CdGa2S4 [Fd-3m], +2.4% uniaxial strain along [001]
functional: AM05
conduction-band effective mass: 0.11 m0
measured: unstrained CdGa2S4 (I-4): electron mass 0.21 m_e (single crystal, along c, 10 K, analysis of measured exciton spectra)

hexagonal ordered InSe0.5S0.5 [No. 187], +0.8% isotropic strain within the (0001) plane
functional: PBE+D3(BJ)
conduction-band effective mass: 0.09 m0